Computed values

Task: estimate the r2SCAN+rVV10 result for Cs<sub>3</sub>Bi<sub>2</sub>Br<sub>9</sub> perovskite.
Answer: mean atomic volume 37.8 Å^3/atom
When it is measured, the volume is 38.79 Å³/atom (diffraction).

Q: What does DFT-r2SCAN give for tetragonal Ru<sub>4</sub>Rh<sub>4</sub>Pt [I4/mmm]?
A: The mean atomic volume is 13.8 Å^3/atom.

Q: What does DFT-r2SCAN give for monoclinic Na<sub>3</sub>MnV<sub>2</sub>Se<sub>6</sub> [C2/m]?
A: The mean atomic volume is 21.0 Å^3/atom.

Q: What does DFT-r2SCAN give for tetragonal LaFeCoB<sub>2</sub> [I-4m2]?
A: The mean atomic volume is 13.4 Å^3/atom.

Task: estimate the DFT-r2SCAN result for tetragonal Sc<sub>2</sub>InGe<sub>2</sub> [P4/mbm].
Answer: mean atomic volume 19.8 Å^3/atom

Q: What does DFT-r2SCAN give for monoclinic Y<sub>2</sub>Ir<sub>2</sub>Zn [C2/c]?
A: The mean atomic volume is 20.2 Å^3/atom.

Task: estimate the r2SCAN+rVV10 result for AuSnSbTe3 [P21/m].
Answer: mean atomic volume 29.8 Å^3/atom

Q: What does DFT-r2SCAN give for orthorhombic PdAu<sub>3</sub>Bi<sub>4</sub> [Pmm2]?
A: The mean atomic volume is 23.6 Å^3/atom.